## FeSi-type OsSi [P213]
DFT-r2SCAN results
magnetic moment: 0.00 μ_B/atom

## HfGeCl6 [R3, no. 146]
DFT-r2SCAN results
magnetic moment: 0.00 μ_B/atom

## Ru2SiS4 [Fd-3m]
DFT-r2SCAN results
magnetic moment: 0.00 μ_B/atom

## CaAl2O4 [P2_1, no. 4]
DFT-r2SCAN results
magnetic moment: 0.00 μ_B/atom

## KZnCrO4F [Pna2_1, no. 33]
DFT-r2SCAN results
magnetic moment: 0.00 μ_B/atom

## Sc2SnTe4 [Pnma]
DFT-HSE06 results
magnetic moment: 0.00 μ_B/atom

## GaSi2PO2N4 [P2_1, no. 4]
DFT-r2SCAN results
magnetic moment: 0.00 μ_B/atom

## Ir2Al3 [Immm, no. 71]
DFT-r2SCAN results
magnetic moment: 0.00 μ_B/atom

## InC3Br [R-3m, no. 166]
rev-vdW-DF2 results
magnetic moment: 0.00 μ_B/atom

## Ta2Ir2InSb [P-4m2]
r²SCAN+rVV10 results
magnetic moment: 0.00 μ_B/atom

## Cu2B2Se3S [C2, no. 5]
DFT-HSE06 results
magnetic moment: 0.00 μ_B/atom

## CuMnCrO4 [P4122]
r²SCAN+U results
magnetic moment: 0.86 μ_B/atom

## ScMgB4 [Cmmm, no. 65]
DFT-r2SCAN results
magnetic moment: 0.00 μ_B/atom

## CaHgTi2O6 [Pmc2_1, no. 26]
DFT-r2SCAN results
magnetic moment: 0.00 μ_B/atom

## AgCuZn2Au2Si2Te8 [P-4, no. 81]
DFT-r2SCAN results
magnetic moment: 0.00 μ_B/atom

## NaBaCaGaS4 [I-4]
DFT-r2SCAN results
magnetic moment: 0.00 μ_B/atom

## CuBe6 [R-3, no. 148]
DFT-r2SCAN results
magnetic moment: 0.00 μ_B/atom

## Fe5SiB2 [I4/mcm]
DFT-r2SCAN results
magnetic moment: 1.41 μ_B/atom
measured: net moment 1.13 μB/atom (at 5 K, from the magnetisation in 5 T, on a polycrystal)

## RbPbTiTaS6 [P2_1/m, no. 11]
DFT-r2SCAN results
magnetic moment: 0.00 μ_B/atom

## GeSi2N4 [Fd-3m]
DFT-PBEsol results
magnetic moment: 0.00 μ_B/atom

## La3YW4B16 [Pm, no. 6]
DFT-r2SCAN results
magnetic moment: 0.00 μ_B/atom

## SrCoN [Cmcm, no. 63]
DFT-r2SCAN results
magnetic moment: 0.00 μ_B/atom

## Ba3Nb6Si4O26 [P31m, no. 157]
r²SCANh results
magnetic moment: 0.00 μ_B/atom

## TaBS [R3m, no. 160]
r²SCAN+D4 results
magnetic moment: 0.00 μ_B/atom